With HSEsol, we obtain for KLi2Sr4Si2Cl3 (space group R-3m) a V/N of 27.2 Å³/atom.
Calculations on In2Se2S (space group I41md) with r2SCAN+rVV10 yield a V/N of 32.9 Å³/atom.
With DFT (r2SCAN), we obtain for GeSi2N4 (space group P21/m) a crystal density of 3.98 g/cm3, an E_hull (compound itself excluded from the hull) of 8 meV per atom and a cohesive energy E_c of 5.53 eV atom⁻¹.
Calculations on the (0001) Ca2BiSbO6 surface (space group R3) with DFT (r2SCAN) (remark: may be polar) yield a surface energy σ of 0.99 J/m².
Calculations on pyrochlore yttrium dititanate (space group Fd-3m) with DFT (r2SCAN) yield an incompressibility of 204 GPa. When it is measured, the bulk modulus is 170.7 GPa (single crystal, resonant ultrasound spectroscopy).
Calculations on Al12Hf35N25 (space group C2/m) with DFT (r2SCAN) yield a modulus of rigidity (G) of 131 GPa and a Young's modulus of 323 GPa.
Calculations on Zr2GeSi3 (space group Pmma) with DFT (r2SCAN) yield a ΔE_f of -0.64 eV atom⁻¹.
With DFT (r2SCAN), we obtain for YTi7N8 (space group Fm-3m) a modulus of rigidity (G) of 182 GPa and a Young's modulus of 448 GPa.
Calculations on the (111) Ba2Ca2Cu2Ga2O6SeS surface (space group Pmma) with HSE06, as a correction to r2SCAN+rVV10 (remark: about 0.5 eV less on a face of like energy; the crystal distorts in a learned potential) yield a HSE06 ionization potential of 4.29 eV and a HSE06 electron affinity of the most stable surface of 2.45 eV.
Calculations on the (123) Ca6Au5 surface (space group Immm) with DFT (r2SCAN) yield a work function of 2.88 eV.
Calculations on the (10-14) Sc3HfN surface (space group P-3m1) with DFT (r2SCAN) yield a work function of 3.50 eV.
Calculations on Sc3Ti3C4 (space group Cm) with DFT (r2SCAN) yield a V/N of 13.8 Å³/atom.